DFT results

Al1 Ga2 N4 Y1 (I$\bar{4}$, tetragonal), +1.6% uniaxial strain along [001]
functional: DFT (LDA)
calculated minimum direct energy gap: 2.456 eV

orthorhombic perovskite sodium magnesium fluoride
functional: DFT-PBE
remark: doubtful: it includes the strain energy of another functional's geometry
formation energy from the elements: -3.21 eV/atom
observed: formation enthalpy = -1702 kJ/mol, or -3.527 eV/atom (powder, 298 K, precipitation calorimetry)

Ba2TiRuO6 (P4/mmm)
functional: DFT-PBEsol
remark: without LO-TO splitting
maximum zone-center phonon frequency (no LO-TO splitting): 653 cm^-1

As2 Ba1 Mn1 Nb1 (I$\bar{4}$m2, tetragonal)
functional: DFT-PBE
calculated band gap E$_{g}$: 0.00 eV

ordered Hf$_{0.5}$Zr$_{0.5}$Ge$_{0.5}$Sn$_{0.5}$O$_{4}$ (I$\bar{4}$, tetragonal)
functional: SevenNet-0 (machine-learned potential)
volume per atom: 11.3 Å³ per atom

Pd1 Pt1 Zn2 (Pmmm, orthorhombic), -1% biaxial strain in the (001) plane
functional: DFT-PBEsol
longest Pt–X distance (X = first-shell neighbor): 2.874 Å
relative change in the (001) interplanar spacing: 0.933 %

Fe3Co2Pt (P-3m1)
functional: EAM (force field)
bulk modulus B: 229 GPa

hcp Zn (P63/mmc)
functional: DFT-PBEsol
volume per atom: 13.9 Å³ per atom
observed: volume = 15.21 Å³/atom (diffraction)